C9H10ClNO (P-1): calculated and measured properties

Volume. Experiment gives 10.22 Å³/atom (293 K, diffraction). Calculations give 9.37 Å³/atom with r2SCAN+rVV10.